Computed values

crystal, space group, case, theory, remark, result, expt.
CdCr2VO6 (cadmium chromium vanadium oxide), R3, +2% uniaxial strain along [11-20], r²SCAN, -, length of lattice vector c 13.70 angstrom; density 5.754 g cm⁻³; maximum first-shell bond length around oxygen 2.158 angstrom; ⟨ε⊥⟩ -0.650 %, -
Mg2SnSiAs4, I-4, +1% biaxial strain in the (100) plane, HSE, -, length of lattice vector c 11.45 angstrom; density 4.011 g cm⁻³; average nearest-neighbor distance 2.461 angstrom; minimum first-shell distance around Mg 2.608 angstrom; maximum first-shell bond length around magnesium 2.645 angstrom; (100) out-of-plane strain -1.051 %, -
Ti2InN (titanium indium nitride), R3m, -3% biaxial strain in the (11-20) plane, r²SCAN, -, length of lattice vector c 20.57 angstrom; density 6.752 g cm⁻³; average nearest-neighbor distance 2.258 angstrom; minimum first-shell distance around In 2.902 angstrom; maximum first-shell bond length around indium 3.130 angstrom; (11-20) out-of-plane strain 2.182 %, unstrained Ti2InN (P63/mmc): density 6.54 g/cm³ (theoretical density from lattice parameters)
AlAs6Ga6Sb, R3m, +1.5% biaxial strain in the (11-20) plane, r²SCAN, -, length of lattice vector c 70.61 angstrom; density 4.994 g cm⁻³; average nearest-neighbor distance 2.487 angstrom; minimum first-shell distance around Ga 2.469 angstrom; maximum first-shell bond length around gallium 2.681 angstrom; (11-20) out-of-plane strain -0.736 %, -
Ni2Ge (dinickel germanide), P63/mmc, +0.8% uniaxial strain along [11-20], r²SCAN, -, length of lattice vector c 5.026 angstrom; density 9.120 g cm⁻³; average nearest-neighbor distance 2.368 angstrom; minimum first-shell distance around Ge 2.295 angstrom; maximum first-shell bond length around germanium 2.637 angstrom; ⟨ε⊥⟩ -0.299 %, "unstrained Ni2Ge (B8_1, P63/mmc): a = 3.934, c = 5.056 Å"
Co-In-Ni compound Co5In2Ni, R3m, -2% biaxial strain in the (10-10) plane, GGA-PBEsol, -, length of lattice vector c 47.51 angstrom; density 9.369 g cm⁻³; average nearest-neighbor distance 2.448 angstrom; minimum first-shell distance around Co 2.360 angstrom; maximum first-shell bond length around cobalt 2.779 angstrom; (10-10) out-of-plane strain 2.651 %, -
Ba2GaNbO6 (barium gallium niobium oxide), P4/mmm, -1.6% uniaxial strain along [100], HSE, -, length of lattice vector c 8.226 angstrom; density 6.763 g cm⁻³; average nearest-neighbor distance 2.124 angstrom; minimum first-shell distance around Ba 2.718 angstrom; maximum first-shell bond length around barium 3.016 angstrom; ⟨ε⊥⟩ 0.499 %, -
Co3Mo2Si Laves phase, -, -, r²SCAN, doubtful: two programs disagree under PBEsol, length of lattice vector c 7.342 angstrom, -
MgLaFe2Sb2, P-3m1, -, GGA-PBEsol, doubtful, length of lattice vector c 7.200 angstrom, -
Cl2FeH4O2, C2/m, +3% uniaxial strain along [001], r²SCAN, -, length of lattice vector c 3.692 angstrom, "Cl2FeH4O2 (C2/m): a = 7.352, b = 8.561, c = 3.637 Å (298 K, X-ray powder diffraction, on the paper's own axes)"
Ti2Te3 (titanium telluride), R-3, -1.5% biaxial strain in the (10-10) plane, r²SCAN, -, length of lattice vector c 18.73 angstrom; density 6.399 g cm⁻³; average nearest-neighbor distance 2.763 angstrom; minimum first-shell distance around Ti 2.755 angstrom; maximum first-shell bond length around titanium 2.996 angstrom; (10-10) out-of-plane strain 0.993 %, -
O1-NiO2, P-3m1, -0.8% uniaxial strain along [1-100], HSE06+D3, doubtful: two programs disagree under rVV10, length of lattice vector c 4.598 angstrom, -
BrRhSe, P3m1, -, r2SCAN+rVV10, doubtful: two programs disagree under rev-vdW-DF2, length of lattice vector c 6.040 angstrom, -
CaAuSb, P63mc, +2.4% biaxial strain in the (10-10) plane, r²SCAN, -, length of lattice vector c 8.293 angstrom; density 7.615 g cm⁻³; average nearest-neighbor distance 2.877 angstrom; minimum first-shell distance around Au 2.711 angstrom; maximum first-shell bond length around gold 3.448 angstrom; (10-10) out-of-plane strain -1.554 %, -
Cs2O8IBr, I-4m2, -, r²SCAN, doubtful, length of lattice vector c 14.74 angstrom; average nearest-neighbor distance 1.940 angstrom, -
GePt4Te5, R-3m, +2.4% biaxial strain in the (11-20) plane, r²SCAN, -, length of lattice vector c 49.36 angstrom; density 10.97 g cm⁻³; average nearest-neighbor distance 2.779 angstrom; minimum first-shell distance around Te 2.741 angstrom; maximum first-shell bond length around tellurium 3.008 angstrom; (11-20) out-of-plane strain -2.173 %, -
orthorhombic mercury oxide, -, -, rev-vdW-DF2, -, length of lattice vector c 3.591 angstrom; density 10.79 g cm⁻³, "a = 6.612, b = 5.52, c = 3.521 Å (on the paper's own axes), density 11.14 g/cm³ (montroydite, orthorhombic)"
La2CdPtO6 (lanthanum cadmium platinum oxide), R-3, +2.4% uniaxial strain along [1-100], HSE, -, length of lattice vector c 13.55 angstrom; density 8.190 g cm⁻³; average nearest-neighbor distance 2.106 angstrom; minimum first-shell distance around La 2.353 angstrom; maximum first-shell bond length around lanthanum 2.706 angstrom; ⟨ε⊥⟩ -0.906 %, -
Mo2NbSe4Te2, P-6m2, +1.6% uniaxial strain along [11-20], r2SCAN+D3(BJ), doubtful, length of lattice vector c 20.89 angstrom, -
Zn2In2S5 (zinc indium sulfide), R3m, -1.5% biaxial strain in the (11-20) plane, HSE06+D3, -, length of lattice vector c 44.69 angstrom; density 4.474 g cm⁻³; average nearest-neighbor distance 2.370 angstrom; minimum first-shell distance around S 2.229 angstrom; maximum first-shell bond length around sulfur 2.575 angstrom; (11-20) out-of-plane strain 1.361 %, "unstrained Zn2In2S5 (hexagonal, polytype III_a, R3m): c = 46.27 Å"
Pb4Se3SnTe2, R3m, -1.5% biaxial strain in the (11-20) plane, r²SCAN, -, length of lattice vector c 53.65 angstrom; density 7.836 g cm⁻³; average nearest-neighbor distance 3.076 angstrom; minimum first-shell distance around Sn 2.989 angstrom; maximum first-shell bond length around tin 3.054 angstrom; (11-20) out-of-plane strain 1.087 %, -
Sr3Ta2O8, R-3m, +2% uniaxial strain along [1-100], r²SCAN, -, length of lattice vector c 20.03 angstrom; density 6.005 g cm⁻³; average nearest-neighbor distance 1.992 angstrom; minimum first-shell distance around O 1.835 angstrom; maximum first-shell bond length around oxygen 1.867 angstrom; ⟨ε⊥⟩ -0.349 %, -
ordered MgZr0.5Ti0.5O3, R3, +2.4% biaxial strain in the (11-20) plane, r²SCAN, -, length of lattice vector c 28.67 angstrom; density 4.229 g cm⁻³; average nearest-neighbor distance 1.970 angstrom; minimum first-shell distance around O 1.871 angstrom; maximum first-shell bond length around oxygen 2.281 angstrom; (11-20) out-of-plane strain -1.807 %, -
ordered CuGa0.5Al0.5S2, I-4, -3% uniaxial strain along [110], HSE, -, length of lattice vector c 10.68 angstrom; density 3.942 g cm⁻³; average nearest-neighbor distance 2.273 angstrom; minimum first-shell distance around S 2.253 angstrom; maximum first-shell bond length around sulfur 2.321 angstrom; ⟨ε⊥⟩ 0.786 %, -